Calculated properties

compound	symmetry	case	theory	remark	result	experiment
ATS-type SiO2 with 0 S bridges	-	-	PBE-D4	-	static dielectric constant ε_s 3.16; binding energy of H2O 28.3 kJ mol⁻¹; D_calc 1.69 g/cc	-
orthorhombic InAgS2	-	-	r²SCAN+rVV10	-	V/N 24.3 Å³ per atom	volume = 24.22 Å³/atom (diffraction)
Cs3Cu4Se4	P2/m	(001) surface	GGA-PBE	-	workfunction 3.25 eV	-
PtLaGe(021) surface	Pmmn	-	r²SCAN	-	γ_surf 0.90 J/m^2	-
SnInF3	P212121	-	r²SCAN	-	D_calc 4.79 g/cc; energy relative to the most stable decomposition products 76 meV atom⁻¹; crystal binding energy relative to isolated atoms 3.80 eV/atom	-
LaNiGeSi	Cmcm	(131) surface	PET-MAD	-	MLIP transition-state energy for H2 dissociation on MLIP-relaxed structures -0.38 eV; MLIP molecular adsorption energy of H2 (MLIP-relaxed structures) -0.50 eV; MLIP energy of adjacent coadsorbed H2 fragments (MLIP-relaxed structures) -0.66 eV	-
Be2ZnS3	Imm2	Li_{Be}	the study of a defect (r²SCAN, against HSE06's band edges, with one trapped carrier's self-interaction removed)	-	defect formation energy E_f (E_F at midgap, most favorable chemical potentials) -0.05 eV	-
Sn2NiSr	Cmcm	-	GGA-PBE	-	net spin moment 0.00 μB per atom	-
MgEuF4	Cmc21	-	r²SCAN	the magnetic order is undecided	net spin moment 1.17 μB per atom	-
Th2N2ICl	P4mm	-	r²SCAN+rVV10	-	V/N 22.4 Å³ per atom	-
BiAgI4	P2/m	-	r²SCAN+rVV10	-	net spin moment 0.00 μB per atom	-
Cu3Pt/Re(0001) slab strained by −0.2% and held at 190 °C	-	-	RPBE harmonic vibrations	-	atop M–CO stretch frequency 450 1/cm; C–O stretching mode of atop-bound CO 2040 1/cm	-